Compound; Space group; Case; Theory; Remark; Result; experimental value
Al₆Se₅S; -; freestanding sheet; DFT-PBEsol; -; valence band maximum below the vacuum level 5.95 eV; -
Fe₄Ta₂O₉ (iron tantalum oxide); P3̄c1; biaxially strained by -1.5% in the (0001) plane; MACE-MPA-0 (machine-learned potential); -; "strain energy E_s 3.847 meV/atom; mean biaxial stress (tension positive) -3.477 GPa"; -
In₃Sb₂As; P3m1; -; DFT-r2SCAN; doubtful; "C13 26.32 GPa; C33 90.22 GPa; C44 21.17 GPa"; -
FeCoNi2; R-3m; -1.5% biaxial strain in the (0001) plane, other dimensions held; LDA (VWN); -; "average DOS within approximately ±0.2 eV of the Fermi level 1.143 states/eV per atom; Fermi-surface average of v_F 2.962 10⁵ m/s; degree of spin polarisation around E_F -51.47 %; largest on-site spin moment 2.109 μB"; -
Cs₃LaBr₆ (cesium lanthanum bromide); Fm3̄m; in the Cs₃ErBr₆ lattice; DFT-PBEsol; -; calculated minimum vertical band gap 4.168 eV; -
TiCrN2; P3m1; -0.75% uniaxial strain along [0001]; vdW-DF-cx; -; magnetization M 0.55 μB/atom; -
InGa₂SbBi₂; P3m1; biaxially strained by -0.75% in the (0001) plane; PET-OMAD-S (machine-learned potential); -; "strain energy E_s 0.952 meV/atom; mean biaxial stress (tension positive) -0.631 GPa"; -
ordered In₀.₅Ga₀.₅Se; P6₃mc; -; PBE+D3(BJ); -; electron band mass 0.08 m_e; -
monoclinic hafnium(IV) oxide; P2₁/c; -; DFT-PBEsol; doubtful: it includes the strain energy of another functional's geometry; energy difference ΔE with respect to the Pca21 phase -21.04 meV/atom; -
vacancy-ordered double perovskite cesium chlorostannate; -; biaxially strained by +2.4% in the (001) plane; vdW-DF-cx; doubtful; hole effective mass (harmonic mean over directions) 1.717 m_e; -
GeSi4C5; P3m1; -; PET-MAD-S 1.6 (machine-learned potential); -; C44 146.5 GPa; -
Ti₆GaAs (titanium gallium arsenide); P6̄m2; -; SevenNet-l3i5 (machine-learned potential); -; mean atomic volume 16.1 Å³ per atom; -
antiperovskite Ca₃PbO; Pm3̄m; -; DFT-PBE; -; mean atomic volume 23.7 Å³ per atom; volume 22.77 Å³/atom (diffraction)
ordered W₀.₅Mo₀.₅S₀.₂₅Se₁.₇₅; P3m1; -; r²SCAN+D3(BJ); -; mean atomic volume 20.2 Å³ per atom; -
FeTa2O6; P42/mnm; -; PBE+U; -; mean atomic volume 12.0 Å³ per atom; volume 11.52 Å³/atom (diffraction)
Zr2VN3; Immm; -; DFT-PBEsol; -; magnetization M 0.20 μB/atom; -